With PBEsol, we obtain for MgHgS<sub>2</sub> (R3m) (+3% biaxial strain parallel to (0001), zero out-of-plane strain) a lowest optical phonon at the zone centre (negative if imaginary) of 49.20 cm⁻¹.
Experimentally, Pt (Fm-3m) has a volume of 15.09 Å³/atom (diffraction). With GFN1-xTB (tight binding), we obtain for Pt (Fm-3m) a volume of 17 Å³ per atom.
In experiments on AgInTe2 (I-42d), the formation enthalpy is -115 kJ/mol (at 298 K, by electromotive force measurements). With r2SCAN, we obtain for AgInTe2 (I-42d) (remark: doubtful: it includes the strain energy of another functional's geometry) a formation energy of -0.4 eV per atom.
With HSE06, we obtain for a sheet of Sb4S3Se3 a theoretical smallest direct gap of 1.797 eV.
Calculations on Sr<sub>2</sub>MnFe<sub>2</sub>O<sub>6</sub> (C2/m) with r2SCAN yield a largest spin moment on one atom of 3.910 μB.
With PBEsol, we obtain for LaInSc<sub>2</sub>O<sub>6</sub> (R32) a density of 5.753 g/cm³, a mean distance to the nearest neighbour of 2.087 Å, a lattice constant a of 5.622 Å, a lattice constant c of 13.91 Å and a mean distance from the In site to its 3 nearest neighbours of 2.086 Å.
Calculations on InGaAsSb (P222<sub>1</sub>) with r2SCAN yield a formation energy of -0.3 eV per atom.
Calculations on MnPdF<sub>4</sub> (I4/mcm) with PBE+U yield a net magnetic moment of 0.0 μB per atom.
Calculations on Ag<sub>2</sub>S (silver sulfide) (Cmcm) ((100) in-plane biaxial strain of -1.2%) with PBE yield an energy relative to the unstrained cell of 0.827 meV/atom and a mean in-plane stress, positive in tension of -0.565 GPa.
Calculations on In<sub>4</sub>BP<sub>5</sub> (Cm) ((001) in-plane biaxial strain of -1%) with PBE yield a mean electron effective mass of 0.31 electron masses.
Calculations on CsRbAl<sub>2</sub>Cl<sub>6</sub> (F-43m) with PET-OMat-S (machine-learned potential) yield a longitudinal speed of sound in a polycrystal of 3.437 km/s, a transverse speed of sound in a polycrystal of 1.773 km/s and an elastic Debye temperature of 191.7 K.
Experiment gives Ag2HgI4 (I-4) a band gap of 2.45 eV (nanostructure, diffuse reflectance). Calculations on Ag2HgI4 (I-4) with revPBE+D3(BJ) yield a theoretical smallest direct gap of 1.452 eV.
With PBE, we obtain for K<sub>2</sub>WO<sub>4</sub> (potassium tungstate) (C2/m) (at 12 GPa) a hole mass (harmonic mean over directions) of 3.716 m_e.
As measured, ZrC (Fm-3m) has a zone-centre TO phonon of 13 THz (zone-centre optical mode, TO and LO not distinguished). With PET-OMAD-S (machine-learned potential), we obtain for rock salt zirconium carbide (remark: without LO-TO splitting) a highest zone-center phonon frequency of 395 cm⁻¹.
With PBEsol, we obtain for an atomically thin sheet of SnBiSbS<sub>4</sub> (remark: doubtful) an electron affinity of 5.2 eV.
In experiments on GeO2 (phase not stated) at ambient pressure, the density is 4.228 g/cm³ (given as specific gravity). Calculations on GeO<sub>2</sub> (germanium dioxide) (Pa-3) (at 3 GPa) with PBEsol yield a lattice constant a of 4.693 Å, a density of 6.724 g/cm³, a mean distance to the nearest neighbour of 1.918 Å, a shortest distance from Ge to its first shell of neighbours of 1.918 Å, a longest distance from Ge to its first shell of neighbours of 1.918 Å and a change in volume of -1.128 %.